r2SCAN+rVV10 predicts that Pb7Br2Cl12 (space group P-6, hexagonal) has a theoretical energy band gap of 3.97 eV.
HSE gives DyBS3 (space group R-3, rhombohedral) (remark: 4f levels left out) a theoretical energy band gap of 2.68 eV.
r²SCAN predicts that TaVRe2 (space group Fm-3m, cubic) has a theoretical energy band gap of 0.00 eV.
HSE predicts that TlBiO3 (space group R-3) has a theoretical energy band gap of 2.05 eV.
r2SCANh gives BaAl4S7 (space group Fmm2, orthorhombic) a theoretical energy band gap of 3.58 eV.
DD-r2SCANH with spin-orbit coupling predicts that monazite-type PbSeO4 has a theoretical energy band gap of 6.04 eV. In experiments on it, the band gap is 4.3 eV (powder, diffuse reflectance).
HSE gives Cs2PdI6 (space group I4/mmm) a theoretical energy band gap of 0.97 eV.
r²SCAN predicts that Fe4BN5 (space group I-4, tetragonal) has a theoretical energy band gap of 0.53 eV.
DD-RSH-CAM with spin-orbit coupling gives BiSn2Se2I3 (space group Cmc21, orthorhombic) a theoretical energy band gap of 1.37 eV.
evGW0 predicts that monazite-type CaSO4 (space group P21/c) has a theoretical energy band gap of 10.17 eV.
r²SCAN gives Li2SrSnS4 (space group I-42m, tetragonal) a theoretical energy band gap of 2.98 eV. Experimentally, it has a band gap of 3.1 eV (tetragonal).
r²SCAN gives BaAlBO4 (space group Pna21) a theoretical energy band gap of 5.04 eV.
DD-r2SCANH with spin-orbit coupling gives CsSr3GeCl3 (space group Pm-3m) a theoretical energy band gap of 0.81 eV.
HSE predicts that Tl2AgVS4 (space group Fddd) has a theoretical energy band gap of 2.03 eV.
GW (G₀W₀@r2SCAN) predicts that Cs2K3AgAs2 (space group C2221, orthorhombic) (start: r²SCAN) has a theoretical energy band gap of 1.21 eV.
r²SCAN gives Sc2CuAl3 (space group R-3m, rhombohedral) a theoretical energy band gap of 0.00 eV.
HSE gives GeBr (space group P-3m1, trigonal) a theoretical energy band gap of 0.89 eV.
HSE06+D3 predicts that SnF2 (space group P41) has a theoretical energy band gap of 4.56 eV.
GGA-PBE gives Dy2GeTe (space group R-3m, rhombohedral) (remark: 4f levels left out) a theoretical energy band gap of 0.00 eV.
r²SCAN gives stannite Cu2MgSnS4 a theoretical energy band gap of 0.62 eV. As measured, it has a band gap of 1.6 eV.
HSE predicts that K4As2O7Br2 (space group C2, monoclinic) has a theoretical energy band gap of 3.15 eV.
HSE gives TlAl2F7 (space group Cmcm, orthorhombic) a theoretical energy band gap of 5.23 eV.
HSE gives RbNaHfF6 (space group P4/nmm, tetragonal) a theoretical energy band gap of 9.36 eV.
HSE gives NaCuSe (space group P63/mmc, hexagonal) a theoretical energy band gap of 1.17 eV.